DFT (r2SCAN) run on Ti-W-Ni compound Ti2WNi (space group Immm) finished: DOS near EF (about ±0.4 eV) = 0.612 states/eV per atom
BEEF-vdW run on Y-Ni-Cu-Zn compound YNiCuZn (space group R3m) finished: enthalpy of formation = -0.33 eV per atom
SCAN run on GePtS (space group Pca21) finished: calculated energy gap = 1.07 eV
PET-OMat-S (machine-learned potential) run on Ru-Rh-Au compound RuRh3Au4 (space group C222) finished: modulus of rigidity (Hill average) = 56.38 GPa, E_VRH = 152.7 GPa, maximum zone-centre vibrational frequency of the computational cell = 197.8 cm^-1, E_mix (ref. RhAu and RuAu, both I41/amd) = 4.109 meV/atom, Poisson's ratio (Hill) = 0.354, polycrystalline longitudinal elastic wave velocity vl = 3.988 km/s
DFT (PBEsol) run on Ag-Sn compound Ag3Sn (space group Pm-3m) finished: calculated energy gap = 0.00 eV [lab value: Ag3Sn (Pmmn): band gap 0 eV (a metal, no gap)]
DFT (r2SCAN) run on D03 Mn3Ga (space group Fm-3m) (remark: not the ground state; doubtful) finished: volume = 13.1 A^3/atom
MS2 run on rhombohedral perovskite CuLaO3, uniaxial strain ∥ [11-20]: -1.2% finished: DOS near EF (about ±0.2 eV) = 0.255 states/eV per atom
rSCAN run on ZrSnO4 (zirconium tin oxide) (space group I41md) finished: calculated energy gap = 2.98 eV
hybrid DFT (HSE06) run on HgInF5 (space group Cmcm) finished: crystal density = 6.585 g/cc, average nearest-neighbor distance = 2.144 Å, length of lattice vector a = 7.331 Å, lattice constant b = 8.352 Å, cell length c = 6.761 Å, average distance from Hg to its 6 nearest neighbors = 2.342 Å
DFT (LDA) run on MoS5TeV2 (space group P3m1), at the lattice parameters of W2MoS5Te finished: net magnetization = 0.15 μB per atom
OFR2 run on BaRuPb2O6 (barium ruthenium lead oxide) (space group R-3) finished: net magnetization = 0.19 μB per atom
GFN1-xTB (tight binding) run on NbS2 (niobium sulfide) (space group P63/mmc) (remark: doubtful: it relaxed to a cell whose proportions differ from the given one's by over 8%) finished: volume = 15.4 A^3/atom
BEEF-vdW run on HfZrIr2As2 (space group P-4m2) finished: lowest zone-center optical phonon frequency (negative if imaginary) = 99.44 cm^-1
DFT (r2SCAN) run on CsRbBr2 (cesium rubidium bromide) (space group P4/mmm) finished: lowest zone-center optical phonon frequency (negative if imaginary) = 46.03 cm^-1, κl,avg (300 K) = 0.738 W/m·K, basal-plane (⊥ c) lattice thermal conductivity at room temperature = 0.760 W/m·K, c-axis lattice thermal conductivity at room temperature = 0.694 W/m·K, directionally averaged lattice thermal conductivity at room temperature without isotope scattering = 0.739 W/m·K
DFT (r2SCAN) run on Zr3N4 (zirconium nitride) (space group C2/m) (remark: doubtful: two programs disagree under PBEsol) finished: volume = 13.6 A^3/atom [lab value: Zr3N4 (I-43d): volume 10.94 Å³/atom (diffraction)]
PET-OMat-S (machine-learned potential) run on Br6CsMgSb (space group P312), P = 3 GPa finished: lowest zone-center optical phonon frequency (negative if imaginary) = -28.23 cm^-1
hybrid DFT (HSE06) run on AgGeHgNaSSe3 (space group P1), +2% (010) biaxial strain, out-of-plane dimension fixed finished: lowest zone-center optical phonon frequency (negative if imaginary) = 28.58 cm^-1
hybrid DFT (HSE06) run on RhCu2Al (space group F-43m) finished: DOS near EF (about ±0.2 eV) = 0.331 states/eV per atom, avg. Fermi velocity vF = 8.267 10⁵ m/s, elastic stiffness c11 = 157.0 GPa, elastic stiffness c12 = 170.7 GPa, elastic stiffness c44 = 98.74 GPa
vdW-DF3-opt2 run on BaYNi2Si2 (barium yttrium nickel silicide) (space group P4mm) finished: volume = 20.5 A^3/atom
HLE17 run on β-SiZr (space group Cmcm) (remark: doubtful) finished: avg. Fermi velocity vF = 4.390 10⁵ m/s
hybrid DFT (HSE06) run on D03 Mn3Si, under uniaxial strain of -3.6% in the [001] direction, other dimensions fixed (remark: doubtful) finished: E_strain = 14.08 meV/atom, tension-positive uniaxial stress = -9.894 GPa
DFT (r2SCAN) run on Zr-In compound ZrIn3 (space group I4/mmm), +2.4% biaxial strain parallel to (001) finished: volume = 23.1 A^3/atom
r²SCAN+rVV10 run on C15 LaNi2 finished: volume = 16.0 A^3/atom [lab value: volume 16.56 Å³/atom (diffraction)]
MACE-MPA-0 (machine-learned potential) run on Ta2TiMoP4 (space group Pmm2) finished: lowest zone-center optical phonon frequency (negative if imaginary) = 82.01 cm^-1
PET-OMAD-S (machine-learned potential) run on cubic O2Sn (space group Pa-3) finished: modulus of rigidity (Hill average) = 101.2 GPa, E_VRH = 260.3 GPa, elastic stiffness c11 = 324.7 GPa, elastic stiffness c12 = 141.9 GPa, elastic stiffness c44 = 108.3 GPa, Poisson's ratio (Hill) = 0.286 [lab value: O2Sn (P42/mnm): shear modulus 101.7 GPa, Young's modulus 263 GPa (298 K), Poisson's ratio 0.29 (single crystal, Voigt-Reuss-Hill average of ultrasonic elastic constants)]
DFT (PBEsol) run on AlB2 (space group P6/mmm) finished: DOS near EF (about ±0.4 eV) = 0.125 states/eV per atom, Drude plasma energy ħω_p averaged over directions = 9.075 eV, Drude ħω_p (ab-plane component) = 8.412 eV, Drude ħω_p (c-axis component) = 10.28 eV, product of resistivity and electron mean free path, averaged over directions = 8.935 10⁻¹⁶ Ω m², bulk resistivity × MFP, basal plane = 10.67 10⁻¹⁶ Ω m²
PET-OMat-S (machine-learned potential) run on TaTi3CN (space group Cm) finished: modulus of rigidity (Hill average) = 40.24 GPa, E_VRH = 111.6 GPa, Poisson's ratio (Hill) = 0.387, polycrystalline longitudinal elastic wave velocity vl = 5.437 km/s, polycrystalline shear wave velocity = 2.333 km/s, Debye temperature from elastic constants = 332.8 K
hybrid DFT (HSE06) run on SnZnSe2 (tin zinc selenide) (space group Cm) finished: mean distance d_avg of the 4 nearest atoms from the Sn site = 2.939 Å
DFT (r2SCAN) run on Mg4AgPt3Sb4 (magnesium silver platinum antimonide) (space group P-43m) finished: modulus of rigidity (Hill average) = 38.28 GPa, E_VRH = 100.7 GPa, maximum zone-centre vibrational frequency of the computational cell = 250.6 cm^-1, Poisson's ratio (Hill) = 0.315, polycrystalline longitudinal elastic wave velocity vl = 4.127 km/s, polycrystalline shear wave velocity = 2.143 km/s
PET-OMat-S (machine-learned potential) run on rock-salt GaN, +1.5% biaxial strain parallel to (110) finished: E_strain = 6.349 meV/atom, mean in-plane stress σ∥ (positive = tensile) = 6.858 GPa
hybrid DFT (HSE06) run on Ga3NP2 (space group Imm2) finished: calculated energy gap = 1.21 eV
optB86b-vdW run on Sr-Mg-In-Pd compound SrMgIn4Pd2 (space group Immm) (remark: doubtful: it includes the strain energy of another functional's geometry) finished: enthalpy of formation = -0.51 eV per atom